Simulation summary

[DFT (PBEsol)] Y3GaC (Pm-3m, no. 221), lattice parameters set to Y3PbC values: computed E_gap = 0.00 eV
[DFT (LDA)] AgIn (P4/mmm, no. 123), (001) in-plane biaxial strain of +3.6% (remark: doubtful): average v_F = 11.11 10⁵ m/s, ΔE vs. the undeformed cell = 14.29 meV per atom
[DFT (PBEsol)] PbSi2C3 (P3m1, no. 156), pressure: 1.5 GPa: relative change in volume ΔV/V_0 = -0.873 %
[PET-OMAD-S (machine-learned potential)] ZrAl3-type Pd3Tl (I4/mmm), +1.5% biaxial strain in the (110) plane, other dimensions held: ΔE vs. the undeformed cell = 7.260 meV per atom, average in-plane normal stress (+ tensile, − compressive) = 4.658 GPa
[PET-OMat-S (machine-learned potential)] MnFeNi6 (P4/mmm, no. 123), -0.8% [001] uniaxial strain: atomic volume = 11.1 Å^3/atom
[TPSS] RhCo (R-3m): DOS near E_F (about ±0.2 eV) = 1.405 states/eV per atom, average v_F = 3.710 10⁵ m/s, degree of spin polarisation around E_F = -28.98 %, max. atomic spin moment m_s = 1.824 Bohr magnetons
[DFT (PBEsol)] ordered W0.5Mo0.5O3 (Cmm2, no. 35) (remark: doubtful: it includes the strain energy of another functional's geometry): E_f = -2.10 eV per atom
[PET-MAD-S 1.6+D3(BJ) (machine-learned potential)] CdTe (cadmium telluride), +3% (111) biaxial strain, out-of-plane dimension fixed (remark: without LO-TO splitting): highest-frequency Γ mode without LO–TO splitting = 128 1/cm; vs experiment: unstrained CdTe (F-43m): highest zone-centre phonon 141 cm⁻¹ (Raman scattering)
[PBE+D3(BJ)] MnNbS4 (P-6m2) (remark: not the ground state): DOS near E_F (about ±0.2 eV) = 0.704 states/eV per atom, degree of spin polarisation around E_F = 29.95 %, max. atomic spin moment m_s = 1.272 Bohr magnetons
[DFT (PBE)] ScGe2TaO6 (Fm-3m) (remark: doubtful: it includes the strain energy of another functional's geometry): E_f = -2.06 eV per atom
[SevenNet-l3i5 (machine-learned potential)] Zn2TiSiO6 (P4/mmm, no. 123) (remark: without LO-TO splitting): highest-frequency Γ mode without LO–TO splitting = 956 1/cm
[DFT (PBEsol)] CsAgMgSe2 (P-4m2, no. 115): average electron effective mass = 0.12 m₀
[rSCAN] ordered HfS0.25Se1.75 (P3m1, no. 156) (remark: doubtful: it includes the strain energy of another functional's geometry): E_f = -1.59 eV per atom
[DFT (PBEsol)] Hf3VAlSi3 (Pm): average distance from the V site to its 7 nearest neighbors = 2.651 angstrom
[PET-MAD-S 1.6 (machine-learned potential)] ordered Ga0.5Al0.5P (P3m1, no. 156), +1.6% [0001] uniaxial strain (remark: without LO-TO splitting): highest-frequency Γ mode without LO–TO splitting = 430 1/cm
[DFT (PBE)] ilmenite cadmium metastannate, pressure: 3 GPa: atomic volume = 13.3 Å^3/atom